Calculated properties

crystal & symmetry & case & functional & atomic volume [Å^3/atom] & measured \\
\hline
rock-salt GaN & Fm-3m & +1.5% biaxial strain in the (110) plane & PET-OMat-S (machine-learned potential) & 10.0 & unstrained GaN (P63mc): volume 11.52 Å³/atom (diffraction) \\
BeO2 & Pa-3 & - & MACE-MPA-0 (machine-learned potential) & 7.2 & - \\
WRu$_{3}$CoSi$_{5}$ & P4mm, tetragonal & +1.2% biaxial strain in the (001) plane & r2SCAN+rVV10 & 12.4 & - \\
WPt4 & I4/m & +2.4% biaxial strain in the (110) plane & r²SCAN & 15.6 & - \\
Ca$_{2}$Co$_{3}$PdGe$_{2}$P$_{2}$ & C2, monoclinic & - & PBEsol & 15.3 & - \\
HfTi2Pt4Sb4 & Ama2 & - & r²SCAN & 21.8 & - \\
cubic TiS$_{2}$ & - & +2% biaxial strain in the (110) plane & LDA+U & 19.2 & unstrained TiS2 (C2/m): volume 39.12 Å³/atom (diffraction) \\
SnI$_{3}$ & R$\bar{3}$, rhombohedral & - & PET-OMat-S+D3(BJ) (machine-learned potential) & 46.9 & - \\